Simulation summary

At the LAK level, YNi4Cd (F-43m) ((001)-plane biaxial strain: +1%) shows a mean density of states in a window of roughly ±0.2 eV centred on E_F of 0.633 states/eV per atom.

At the DFT-PBEsol level, InAl4P4N (Imm2) (remark: doubtful) shows a mean clamped-ion dielectric constant of 8.909 and a static refractive index n(0) averaged over directions of 2.985.

According to DFT-PBEsol, TiFeN (P4/nmm) has a c13 of 156.6 GPa, a c33 of 442.7 GPa, a c44 of 136.7 GPa, a largest local magnetic moment (spin contribution) of 1.950 μ_B, a Poisson's ratio (Voigt–Reuss–Hill average) of 0.221 and a polycrystalline P-wave velocity of 7.901 km s⁻¹.

At the DFT-PBEsol level, SrPt2AlGe (P4/nmm) shows a compression modulus of 108 GPa.

According to DFT-PBEsol, kesterite-type Cu2ZnSnS4 (-3.6% strain applied along the [110] axis) has an average volume per atom of 19 Å3/atom. Experiment gives unstrained Cu2ZnSnS4 (I-4) a volume of 20.02 Å³/atom (293 K, diffraction).

According to OFR2, CoCu5 (C2/m) has a mean density of states in a window of roughly ±0.2 eV centred on E_F of 0.499 states/eV per atom, a DOS spin polarization near E_F of -36.38 % and a largest local magnetic moment (spin contribution) of 1.522 μ_B.

At the DFT-PBEsol level, Zn4InPbSi2As8 (Amm2) (+2% uniaxial strain along [010], other dimensions held) shows a mean density of states in a window of roughly ±0.4 eV centred on E_F of 0.312 states/eV per atom, an energy difference ΔE with respect to the unstrained lattice of 2.641 meV per atom and a uniaxial normal stress (compression negative) of 2.021 GPa.

According to DFT-r2SCAN, MgAgZn2Se4 (Ama2) has a crystal density of 4.918 g/cm^3, an average distance from each atom to its closest neighbor of 2.471 angstrom, a cell parameter a of 8.111 angstrom, a b-axis length of 8.292 angstrom and a c-axis lattice parameter of 11.62 angstrom.

At the DFT-r2SCAN level, Au (ε = +2.4% along [110], all other strain components zero) (remark: doubtful: the k-mesh, or the interpolation on it, may be too coarse) shows an energy difference ΔE with respect to the unstrained lattice of 3.622 meV per atom and a uniaxial normal stress (compression negative) of 2.980 GPa.

According to optB88-vdW, PbGeP2 (I-42d) (remark: doubtful: the gap is so narrow that the bands may be crossed or inverted) has a calculated E_g (direct) of 0.152 eV.

According to DFT-PBEsol, Co5NiSe8 (F-43m) has a mean density of states in a window of roughly ±0.4 eV centred on E_F of 0.620 states/eV per atom.

According to DFT (LDA), TiPtIn (P-62m) has a mean density of states in a window of roughly ±0.2 eV centred on E_F of 0.758 states/eV per atom and a largest local magnetic moment (spin contribution) of 0.000 μ_B.